compound; symmetry; system; experiment; theory; remark; result
monoclinic MgGeAs2O8; C2/m, No. 12; -; -; hybrid DFT (HSE06); -; computed band gap 4.07 eV
trigonal TiAsPO6F2; P3m1, No. 156; -; -; SevenNet-l3i5+D3(BJ) (machine-learned potential); doubtful: the cell and its end members may not have kept one structure; energy of mixing from TiP2O6F2 and TiAs2O6F2 in the P-3m1 structure 7.618 meV/atom
Heusler MnCo2Ge; -; -; saturation moment per atom = 1.232 μB; r2SCAN+rVV10; -; magnetic moment 1.25 μB per atom
monoclinic Zn2SnSe3S; Cm, No. 8; -; -; M06-SX; -; computed band gap 2.46 eV
AlB2-type TiB2; P6/mmm; -; -; PBEsol+DMFT; -; "largest lasting moment of a d shell in the paramagnet 0.052 μB; largest instantaneous moment of a d shell 1.552 μB; mass enhancement of the quasiparticles 1.085"
trigonal Pd2AgSn2; P-3m1, No. 164; -; -; DFT (r2SCAN); -; "lattice constant a 4.556 Å; lattice constant c 5.470 Å; density 9.425 g/cm³; mean distance to the nearest neighbour 2.729 Å"
MgCu2Al; C2/m; -; -; DFT-PBEsol; -; "lattice constant a 6.028 Å; lattice constant b 6.004 Å; lattice constant c 3.033 Å; density 5.395 g/cm³; mean distance to the nearest neighbour 2.612 Å; mean distance from Al to its 12 nearest neighbours 2.744 Å"
rhombohedral Bi3SbSe6; R3m, No. 160; -; -; HSE06+D3(BJ); without LO-TO splitting; highest zone-center phonon 208 cm⁻¹
Cs2SeI4; I4/mmm; -; -; DFT-PBEsol; -; formation energy -1.08 eV per atom
monoclinic ordered MgSbS2Br0.5Cl0.5; Cm, No. 8; -; -; vdW-DF-cx; -; volume 22.4 Å³ per atom
Mg2Cd2STe3; Cm; at 1.5 GPa; -; DFT-PBEsol; doubtful; "mean electronic relative permittivity 6.620; long-wavelength refractive index (mean over directions) 2.573"
NiAu3; P4/mmm; -; -; DFT (r2SCAN); doubtful; mean Fermi velocity 4.597 10⁵ m/s
cubic Cs2AgRhF6; Fm-3m, No. 225; -; -; PBE0; -; computed smallest direct gap 4.394 eV
trigonal TiAgAl3; P3m1, No. 156; on the lattice of TiCuAl3; -; DFT (r2SCAN); -; resistivity times mean free path, ρλ (along c) 7.393 10⁻¹⁶ Ω m²
YNb2B6; P6/mmm; -; -; DFT-PBEsol; -; formation energy -0.77 eV per atom
tetragonal Ni2AuIn; P4/mmm, No. 123; -; -; DFT-PBEsol; -; "density of states within about 0.2 eV of the Fermi level 0.327 states/eV per atom; shear modulus (Hill average) 67.56 GPa; Young's modulus (Hill average) 179.1 GPa; elastic constant C11 252.0 GPa; elastic constant C12 118.2 GPa; elastic constant C13 146.6 GPa"
monoclinic InAuAs2; P2/m, No. 10; -; -; DFT (r2SCAN); doubtful; mean Fermi velocity 6.629 10⁵ m/s
hexagonal SnFe3Ge2; P6/mmm, No. 191; -; -; HISS; -; computed band gap 0.00 eV
hexagonal BaPt3B2; P6/mmm, No. 191; -; -; TM; -; density of states within about 0.2 eV of the Fermi level 0.447 states/eV per atom
trigonal Hf2TiTe6; P-3m1, No. 164; +2% biaxial strain in the (0001) plane; -; r2SCAN+D3(BJ); -; "lattice constant a 3.987 Å; lattice constant c 19.77 Å; density 7.143 g/cm³; mean distance to the nearest neighbour 2.858 Å; shortest distance from Te to its first shell of neighbours 2.807 Å; longest distance from Te to its first shell of neighbours 2.884 Å"
hcp Zn; -; started as hcp; -; DFT (r2SCAN); -; "resistivity times mean free path, ρλ (in the basal plane) 10.66 10⁻¹⁶ Ω m²; resistivity times mean free path, ρλ (along c) 7.772 10⁻¹⁶ Ω m²"
tetragonal Cu4ZrTe4; I-42m, No. 121; -; -; r2SCAN+SOC; -; electron effective mass 0.63 electron masses
monoclinic VAu5; P2/m, No. 10; -0.75% biaxial strain in the (001) plane; -; PBEsol+DMFT; -; "largest lasting moment of a d shell in the paramagnet 3.153 μB; largest instantaneous moment of a d shell 3.353 μB"
MgP; I4/mmm; -; -; PET-OMat-S+D3(BJ) (machine-learned potential); -; volume 23.7 Å³ per atom